First-principles data

[rev-vdW-DF2] ZrVS2Se2 (P-3m1), P_S center, 1 out of 8: density of states within about 0.4 eV of the Fermi level = 0.469 states/eV per atom, spin polarisation near the Fermi level = 43.45 %, net spin moment of the cell = 3.853 μB, largest spin moment on one atom = 1.099 μB
[HISS] InAlAsSb (R3m), (11-20) surface, 10.8 Å film: calculated smallest direct gap = 1.683 eV
[TASK] Sc3Hf4Zr4 (Immm), (001) slab, 17.4 Å thick film: work function = 2.92 eV
[PET-OMat-S (machine-learned potential)] Zr5Sn3P (P63/mcm), Cd_Sn center, 1 out of 12: substitution energy = 1.35 eV
[r²SCAN] MgCdS2 (P-4m2), Li_Mg center, 1 out of 8: lattice constant a = 4.055 Å, lattice constant c = 11.61 Å, mean distance from the doped site to its 4 nearest neighbours = 2.448 Å, change in volume per atom = -0.578 %
[r²SCAN+D3(BJ)] Sc3Ga2N5 (Immm): energy of formation = -1.40 eV per atom
[r²SCAN] VSiSb (P4/nmm): energy of formation = -0.29 eV per atom
[rev-vdW-DF2] Ge4SSe3 (Pm): energy of formation = -0.28 eV per atom
[LDA] CaCo2Si2, (100) film, about 10 Å thick, with Ni for the outermost Co: work function = 3.91 eV
[r²SCAN] Hf3Zr7Ga3Sb3 (P-62m), neutral Ga-on-Hf antisite, 32-atom cell: mean outward shift of the defect site's first shell of neighbours = -0.041 Å, largest shift of a host atom = 0.153 Å
[MACE-MPA-0 (machine-learned potential)] LaNi2SbC (Cmcm): bulk modulus = 97 GPa
[TPSSh] strontium orthosilicate (Fddd): calculated widest gap near the Fermi level = 5.203 eV, calculated gap between filled and empty levels = 5.203 eV
[r²SCAN] copper germanium sulfide (Imm2), (010) slab, 5.5 Å thick film: surface energy = 0.41 J/m²
[vdW-DF3-opt1] YScIn2N4 (I-4m2), (100) slab, 9.4 Å thick film: ionization potential = 4.19 eV
[GGA-PBEsol] HfPt7 (I4/mmm), (100) slab, 7.9 Å thick film: surface energy = 2.34 J/m²
[GGA-PBEsol] TaNi2Au (Fmmm): density of states within about 0.4 eV of the Fermi level = 0.780 states/eV per atom, shear modulus (Hill average) = 58.99 GPa, Young's modulus (Hill average) = 163.2 GPa, Poisson's ratio (Hill average) = 0.383, longitudinal speed of sound in a polycrystal = 4.530 km/s, transverse speed of sound in a polycrystal = 1.972 km/s
[GGA-PBEsol] Mg2CdZnSe4 (I-42m): elastic Debye temperature = 226.6 K
[r²SCAN] Mo3VTe8 (Pmm2), neutral Va_Te center (site 3 of 4), 24 atoms/cell (remark: doubtful): density of states within about 0.4 eV of the Fermi level = 0.313 states/eV per atom, spin polarisation near the Fermi level = -2.75 %, net spin moment of the cell = 1.125 μB, largest spin moment on one atom = 1.684 μB
[r²SCAN] ZrB2 (P-3m1), Ni substituting for Zr, 1 in 18: lattice constant a = 3.158 Å, lattice constant c = 3.557 Å, mean distance from the doped site to its 12 nearest neighbours = 2.589 Å, change in volume per atom = -0.439 %
[r²SCAN] Sc2MoCr (P4mm): density of states within about 0.4 eV of the Fermi level = 0.907 states/eV per atom
[PET-OMat-S (machine-learned potential)] MgHfPt2Bi2 (I-42d): energy of formation = -0.62 eV per atom
[r²SCAN] Y2VAsO8 (I-4m2): energy of formation = -3.00 eV per atom
[AM05] CsTiSeS2 (P-1), (100) surface, 5.4 Å film: ionization potential = 4.59 eV
[vdW-DF-cx] NbIr2Rh (P4/mmm), neutral C_i center, 32-atom simulation cell, with respect to the elemental phases (remark: doubtful: it includes the strain energy of another functional's geometry): defect formation energy = 1.29 eV
[optB86b-vdW] CoPd2Al3 (P4/mmm), Au substituting for Co, 1 in 4: density of states within about 0.4 eV of the Fermi level = 0.423 states/eV per atom, spin polarisation near the Fermi level = -11.11 %, largest spin moment on one atom = 0.595 μB
[GGA-PBEsol] Rh7Sn (Fm-3m), Ge_Sn center, 1 out of 4: density of states within about 0.4 eV of the Fermi level = 1.083 states/eV per atom
[PBEsol+DMFT] La3CrAl3Ge2 (P-62m), (10-10) surface, 6.2 Å film: largest lasting moment of a d shell in the paramagnet = 3.898 μB, largest instantaneous moment of a d shell = 4.058 μB
[HSE03] 1T-palladium disulfide (P-3m1): calculated band gap = 0.00 eV [expt.: PdS2 (Pbca): band gap = 0.7 eV]
[r²SCAN+SOC] Si7C3Ge4 (Cm), neutral Vac_Si center (site 7 of 7), 42 atoms/cell: density of states within about 0.4 eV of the Fermi level = 0.167 states/eV per atom
[vdW-DF2] lanthanum diphosphide (Cc) (remark: doubtful: it includes the strain energy of another functional's geometry): energy of formation = -1.07 eV per atom
[GGA-PBEsol] Ca2NiCuSn4 (Amm2), (010) slab, 6.5 Å thick film: density of states within about 0.2 eV of the Fermi level = 0.591 states/eV per atom
[PET-OMAD-S (machine-learned potential)] Rb2CdSnTe4 (I-42m), (100) slab, 13.1 Å thick film: surface energy = 0.17 J/m²